{"compound": "C4H12Si", "space_group": "No. 62", "system": "under an applied pressure of 4 GPa", "method": "rVV10", "atomic volume [Å^3/atom]": 7.2}
{"compound": "Ir4CoY", "space_group": "No. 65", "system": "under an applied pressure of 10 GPa", "method": "GGA-PBEsol", "atomic volume [Å^3/atom]": 15.5}
{"compound": "Mo3W2Ta3", "space_group": "No. 44", "method": "PET-OMat-S (machine-learned potential)", "atomic volume [Å^3/atom]": 16.7}
{"compound": "Mg5Cu", "space_group": "No. 123", "method": "BEEF-vdW", "atomic volume [Å^3/atom]": 20.6}
{"compound": "CuPdV2S4", "space_group": "No. 149", "method": "r²SCAN", "atomic volume [Å^3/atom]": 15.9}
{"compound": "Zn7S5SeTe", "space_group": "R3m", "method": "r²SCAN", "atomic volume [Å^3/atom]": 21.2}
{"compound": "C8H4N2Se2", "space_group": "P21/c", "system": "at 1.5 GPa", "method": "HSE06+D3", "atomic volume [Å^3/atom]": 11.6}
{"compound": "NiPt5Ge3", "space_group": "No. 38", "method": "SevenNet-l3i5 (machine-learned potential)", "atomic volume [Å^3/atom]": 15.3}
{"compound": "H3Se2", "space_group": "P1", "system": "at 1 GPa", "method": "LDA", "atomic volume [Å^3/atom]": 13.6}
{"compound": "Pd4Zr2HfAs4", "space_group": "No. 6", "system": "+2.25% uniaxial strain parallel to [001]", "method": "r²SCAN", "atomic volume [Å^3/atom]": 18.3}
{"compound": "double perovskite YbNaCs2Cl6", "system": "under biaxial strain of -1.2% in the (001) plane", "method": "GGA-PBEsol", "atomic volume [Å^3/atom]": 29.0}
{"compound": "Ru2Co3PtAl2", "space_group": "Pmmm", "method": "MACE-MPA-0 (machine-learned potential)", "atomic volume [Å^3/atom]": 12.9}
{"compound": "GaAl5N5As", "space_group": "No. 1", "method": "r2SCAN+D3(BJ)-ATM", "atomic volume [Å^3/atom]": 12.1}
{"compound": "alpha-tin(II) oxide", "space_group": "No. 129", "system": "+1.2% uniaxial strain parallel to [110]", "method": "HSE06+D3(BJ)", "atomic volume [Å^3/atom]": 16.7, "measured": "unstrained SnO (P4/nmm): volume 17.48 Å³/atom (diffraction)"}
{"compound": "SnIn2ZnP4", "space_group": "No. 25", "method": "GGA-PBEsol", "atomic volume [Å^3/atom]": 23.9}
{"compound": "CaRb2H4", "space_group": "No. 139", "method": "r²SCAN", "atomic volume [Å^3/atom]": 21.2, "measured": "volume 21.57 Å³/atom (diffraction)"}